DFT results

PBEsol gives CsCl-type RuSi (Pm-3m) a lattice parameter a of 2.911 Å, a crystal density of 8.694 g cm⁻³, an average nearest-neighbour interatomic distance of 2.521 Å and an average bond length from Si to its 8 closest atoms of 2.521 Å. In the lab, it shows a = 2.913 Å (powder) and a density of 8.5 g/cm³ (β, B2).
PBEsol predicts that Sc2InN3 (I4/mmm, tetragonal) (+1.2% uniaxial deformation along [001]) has a lattice parameter a of 3.187 Å, a c-axis length of 13.83 Å, a crystal density of 5.835 g cm⁻³, an average nearest-neighbour interatomic distance of 2.223 Å, a shortest Sc–neighbor distance in the first coordination shell of 2.208 Å and a maximum first-shell bond length around scandium of 2.329 Å.
r2SCAN gives 3R-LaCuO2 a lattice parameter a of 3.845 Å, a c-axis length of 16.95 Å, a crystal density of 5.383 g cm⁻³, an average nearest-neighbour interatomic distance of 1.964 Å, a shortest O–neighbor distance in the first coordination shell of 1.804 Å and a maximum first-shell bond length around oxygen of 1.804 Å. Experimentally, it has a = 3.83, c = 17.1 Å (diffraction).
PBEsol predicts that rock-salt yttrium monosulphide (P = 1 GPa) has a lattice parameter a of 5.441 Å, a crystal density of 4.989 g cm⁻³, an average nearest-neighbour interatomic distance of 2.720 Å, a shortest S–neighbor distance in the first coordination shell of 2.720 Å, a maximum first-shell bond length around sulfur of 2.720 Å and a volume change of -0.932 %. Measurements on YS (Fm-3m) at ambient pressure find a = 5.492 Å and a density of 4.95 g/cm³.
PBEsol gives Cd2HgSSe2 (I-4m2) a lattice parameter a of 4.264 Å, a c-axis length of 18.02 Å, a crystal density of 6.239 g cm⁻³ and an average nearest-neighbour interatomic distance of 2.591 Å.
PBEsol gives Pb (Fm-3m) (at 4 GPa) a lattice parameter a of 4.821 Å, a crystal density of 12.28 g cm⁻³, an average nearest-neighbour interatomic distance of 3.409 Å, a shortest Pb–neighbor distance in the first coordination shell of 3.409 Å, a maximum first-shell bond length around lead of 3.409 Å and a volume change of -6.767 %. Experimentally, Pb (Fm-3m) at ambient pressure has a = 4.949 Å (293 K) and a density of 11.3 g/cm³ (300 K).
PBEsol gives wurtzite ZnO (P63mc) (+3.6% biaxial strain in the (0001) plane) a lattice parameter a of 3.348 Å, a c-axis length of 5.004 Å, a crystal density of 5.565 g cm⁻³, an average nearest-neighbour interatomic distance of 1.997 Å, a shortest Zn–neighbor distance in the first coordination shell of 1.997 Å and a maximum first-shell bond length around zinc of 2.000 Å. In the lab, unstrained ZnO (wurtzite, P63mc) shows a = 3.25 Å (bulk). In the lab, unstrained ZnO (zincite, P63mc) shows a density of 5.66 g/cm³ (293 K).
PBEsol gives TaWMo2 (F-43m) a lattice parameter a of 6.336 Å, a crystal density of 14.54 g cm⁻³ and an average nearest-neighbour interatomic distance of 2.744 Å.
r2SCAN predicts that TiP-type zirconium monoarsenide (P6_3/mmc, hexagonal) (P = 8 GPa) has a lattice parameter a of 3.749 Å, a c-axis length of 12.72 Å, a crystal density of 7.127 g cm⁻³, an average nearest-neighbour interatomic distance of 2.657 Å, a shortest As–neighbor distance in the first coordination shell of 2.626 Å and a maximum first-shell bond length around arsenic of 2.748 Å. In experiments on ZrAs (hexagonal, P63/mmc) at ambient pressure, a = 3.8, c = 12.87 Å.
PBEsol predicts that zinc-blende ZnS (F-43m, cubic) has a lattice parameter a of 5.351 Å, a crystal density of 4.224 g cm⁻³, an average nearest-neighbour interatomic distance of 2.317 Å, a shortest Zn–neighbor distance in the first coordination shell of 2.317 Å and a maximum first-shell bond length around zinc of 2.317 Å. Measurements on it find a = 5.406 Å (sphalerite, synthetic) and a density of 4.08 g/cm³ (cubic).
PBEsol predicts that HfSiC2 (R3m) (-0.5% biaxial strain in the (0001) plane) has a lattice parameter a of 3.272 Å, a c-axis length of 16.76 Å, a crystal density of 7.393 g cm⁻³, an average nearest-neighbour interatomic distance of 1.962 Å, a shortest Si–neighbor distance in the first coordination shell of 1.889 Å and a maximum first-shell bond length around silicon of 1.974 Å.
PBEsol gives GaAl3N4 (P-4m2) (+3% uniaxial strain along [001]) a lattice parameter a of 3.088 Å, a c-axis length of 9.059 Å, a crystal density of 3.973 g cm⁻³, an average nearest-neighbour interatomic distance of 1.907 Å, a shortest Al–neighbor distance in the first coordination shell of 1.898 Å and a maximum first-shell bond length around aluminum of 1.906 Å.
PBEsol gives ScGaN2 (P3m1) (-2% biaxial strain in the (0001) plane) a lattice parameter a of 3.291 Å, a c-axis length of 5.342 Å, a crystal density of 4.729 g cm⁻³, an average nearest-neighbour interatomic distance of 1.974 Å, a shortest Ga–neighbor distance in the first coordination shell of 1.945 Å and a maximum first-shell bond length around gallium of 1.989 Å.
PBEsol gives rhombohedral sodium azide a lattice parameter a of 3.637 Å, a c-axis length of 15.26 Å, a crystal density of 1.853 g cm⁻³ and an average nearest-neighbour interatomic distance of 1.513 Å. In experiments on it, a = 3.646, c = 15.214 Å (F5_1, trigonal) and the density is 1.85 g/cm³ (298 K).
PBEsol gives wurtzite CdSe (P63mc) a lattice parameter a of 4.307 Å, a c-axis length of 7.030 Å, a crystal density of 5.627 g cm⁻³ and an average nearest-neighbour interatomic distance of 2.636 Å. Measurements on it find a = 4.3 Å (hexagonal, point group 6mm, single crystal) and a density of 5.6 g/cm³ (cadmoselite (β)).
r2SCAN gives Ta2NbN3 (R32, rhombohedral) (biaxial ε_∥ = +3.6%, (0001) plane) a lattice parameter a of 5.284 Å, a c-axis length of 8.557 Å, a crystal density of 11.96 g cm⁻³, an average nearest-neighbour interatomic distance of 2.257 Å, a shortest N–neighbor distance in the first coordination shell of 2.254 Å and a maximum first-shell bond length around nitrogen of 2.274 Å.
PBEsol gives ordered Ga0.5Al0.5P (P3m1, trigonal) (biaxial ε_∥ = +2%, (0001) plane) a lattice parameter a of 3.924 Å, a c-axis length of 6.278 Å, a crystal density of 3.147 g cm⁻³, an average nearest-neighbour interatomic distance of 2.376 Å, a shortest Al–neighbor distance in the first coordination shell of 2.380 Å and a maximum first-shell bond length around aluminum of 2.388 Å.
PBEsol predicts that Cu3Au-type ScPt3 has a lattice parameter a of 3.951 Å, a crystal density of 16.96 g cm⁻³ and an average nearest-neighbour interatomic distance of 2.794 Å. Measurements on ScPt3 (Pm-3m) find a = 3.954 Å (diffraction).
PBEsol predicts that cubic BAs (F-43m) (at 5 GPa) has a lattice parameter a of 4.728 Å, a crystal density of 5.388 g cm⁻³, an average nearest-neighbour interatomic distance of 2.047 Å, a shortest As–neighbor distance in the first coordination shell of 2.047 Å, a maximum first-shell bond length around arsenic of 2.047 Å and a volume change of -3.257 %. In the lab, BAs (F-43m) at ambient pressure shows a = 4.777 Å. In the lab, BAs (zincblende, F-43m) at ambient pressure shows a density of 5.22 g/cm³ (300 K).
PBEsol predicts that Ag3In (P-3m1, trigonal) has a lattice parameter a of 2.992 Å, a c-axis length of 9.391 Å, a crystal density of 10.00 g cm⁻³ and an average nearest-neighbour interatomic distance of 2.884 Å.
PBEsol predicts that LaCu2Si2 (I4/mmm) has a lattice parameter a of 4.102 Å, a c-axis length of 9.848 Å, a crystal density of 6.458 g cm⁻³ and an average nearest-neighbour interatomic distance of 2.550 Å. In the lab, it shows a = 4.152, c = 9.932 Å (ThCr2Si2 type, powder, 300 K, X-ray diffraction).
PBEsol gives NaCl-type potassium iodide (P = 3 GPa) a lattice parameter a of 6.642 Å, a crystal density of 3.763 g cm⁻³, an average nearest-neighbour interatomic distance of 3.321 Å, a shortest K–neighbor distance in the first coordination shell of 3.321 Å, a maximum first-shell bond length around potassium of 3.321 Å and a volume change of -15.11 %. In the lab, KI (Fm-3m) at ambient pressure shows a = 7.066 Å. In the lab, KI (NaCl type, Fm-3m) at ambient pressure shows a density of 3.114 g/cm³.
PBEsol predicts that CaPd5 (P6/mmm, hexagonal) has a lattice parameter a of 5.257 Å, a c-axis length of 4.385 Å, a crystal density of 9.052 g cm⁻³ and an average nearest-neighbour interatomic distance of 2.709 Å. Measurements on it find a = 5.147, c = 4.224 Å (diffraction).
PBEsol gives ZrTa2C3 (I4/mmm) a lattice parameter a of 3.190 Å, a c-axis length of 13.51 Å, a crystal density of 11.82 g cm⁻³ and an average nearest-neighbour interatomic distance of 2.226 Å.
r2SCAN predicts that Pb2SnSSe2 (I4mm, tetragonal) has a lattice parameter a of 4.288 Å, a c-axis length of 18.33 Å, a crystal density of 7.125 g cm⁻³ and an average nearest-neighbour interatomic distance of 2.884 Å.
r2SCAN predicts that potassium tetrabromopalladate (P4/mmm, tetragonal) (+2% uniaxial deformation along [001]) has a lattice parameter a of 7.417 Å, a c-axis length of 4.380 Å, a crystal density of 3.475 g cm⁻³, an average nearest-neighbour interatomic distance of 2.733 Å, a shortest Br–neighbor distance in the first coordination shell of 2.459 Å and a maximum first-shell bond length around bromine of 2.459 Å. As measured, unstrained K2PdBr4 (P4/mmm) has a = 7.403, c = 4.293 Å and a density of 3.559 g/cm³.
PBEsol predicts that zircon-type yttrium orthoarsenate (I4_1/amd, tetragonal) has a lattice parameter a of 7.064 Å, a c-axis length of 6.298 Å, a crystal density of 4.815 g cm⁻³ and an average nearest-neighbour interatomic distance of 1.805 Å. In experiments on it, a = 7.039, c = 6.272 Å (chernovite, single crystal) and the density is 4.866 g/cm³ (chernovite, single crystal, calculated from X-ray cell).
PBEsol gives β-cristobalite silicon dioxide (I-42d, tetragonal) (remark: doubtful) a lattice parameter a of 4.967 Å. Experiment gives it a = 5.07, c = 7.17 Å (β-cristobalite).
PBEsol predicts that c-boron nitride (P = 4 GPa) has a lattice parameter a of 3.595 Å, a crystal density of 3.547 g cm⁻³, an average nearest-neighbour interatomic distance of 1.557 Å, a shortest N–neighbor distance in the first coordination shell of 1.557 Å, a maximum first-shell bond length around nitrogen of 1.557 Å and a volume change of -1.012 %. As measured, BN (cubic (β), F-43m) at ambient pressure has a density of 3480 kg/m³. As measured, BN (zincblende, F-43m) at ambient pressure has a = 3.615 Å (298 K).
PBEsol gives β-strontium carbodiimide (biaxial ε_∥ = +0.8%, (0001) plane) a lattice parameter a of 3.977 Å, a c-axis length of 14.99 Å, a crystal density of 3.097 g cm⁻³, an average nearest-neighbour interatomic distance of 1.583 Å, a shortest Sr–neighbor distance in the first coordination shell of 2.619 Å and a maximum first-shell bond length around strontium of 2.619 Å. In the lab, unstrained SrCN2 (R-3m) shows a = 3.973, c = 15.028 Å (293 K, diffraction).
PBEsol gives Ni3Sn-type ZrNi3 a lattice parameter a of 5.237 Å, a c-axis length of 4.251 Å, a crystal density of 8.791 g cm⁻³ and an average nearest-neighbour interatomic distance of 2.493 Å. Experiment gives ZrNi3 (P63/mmc) a = 5.309, c = 4.303 Å (X-ray diffraction) and a density of 8.3 g/cm³.
PBEsol predicts that L10 titanium monoaluminide (+2% uniaxial deformation along [110]) has a lattice parameter a of 2.812 Å, a c-axis length of 4.020 Å, a crystal density of 3.912 g cm⁻³, an average nearest-neighbour interatomic distance of 2.808 Å, a shortest Al–neighbor distance in the first coordination shell of 2.808 Å and a maximum first-shell bond length around aluminum of 2.846 Å. Experiment gives TiAl (tetragonal P4/mmm) a = 2.826, c = 4.074 Å (phase in multiphase Dy-doped Ti-Al alloy, XRD Rietveld refinement). Experiment gives unstrained TiAl (γ, L1_0, P4/mmm) a density of 3.837 g/cm³.